Calculated properties

When AlAgTe2 (I-42d) is measured, the band gap is 2.35 eV. Within DFT-HSE06, chalcopyrite AlAgTe2 is found to have a calculated E_gap of 2.09 eV. Experiment gives Lu4Ba3O9 (R3) a band gap of 5.64 eV (powder, diffuse reflectance). Within DFT-r2SCAN, Lu4Ba3O9 [R3, no. 146] is found to have a calculated E_gap of 3.95 eV. TeSe2 [P-3m1, no. 164] was studied in DFT-HSE06, where its calculated E_gap equals 0.33 eV. Mg2Ta2O7 [C2/m] was studied in DFT-HSE06, where its calculated E_gap equals 5.57 eV. Experiment gives K2PdC2 (P-3m1) an optical gap of 2.55 eV (at the absorption edge's inflection point, at an unstated temperature, by diffuse reflectance, on a powder). K2PdC2 [P-3m1] was studied in DFT-HSE06, where its calculated E_gap equals 2.27 eV. CuMn2P3O12 [P-1, no. 2] was studied in DFT-HSE06, where its calculated E_gap equals 2.33 eV. Within DFT-r2SCAN, Ba8Sb10O27 [R-3, no. 148] is found to have a calculated E_gap of 0.00 eV. Within DFT-r2SCAN, Co5SiB2 [I4/mcm, no. 140] is found to have a calculated E_gap of 0.00 eV. PtMgO3 [R3c, no. 161] was studied in DFT-r2SCAN, where its calculated E_gap equals 1.61 eV. Experimentally, Mg0.25Zn0.75O (alloy, wurtzite, P63mc) has a band gap of 3.8 eV (film, 300 K, optical absorption). Zn3MgO4 [Pmn2_1, no. 31] was studied in evGW0, where its calculated E_gap equals 4.22 eV. Within DFT-HSE06, Ti2HgO5 [Cmcm, no. 63] is found to have a calculated E_gap of 4.03 eV. MgNa2GeTe4 [I-4, no. 82] was studied in DFT-HSE06, where its calculated E_gap equals 1.63 eV.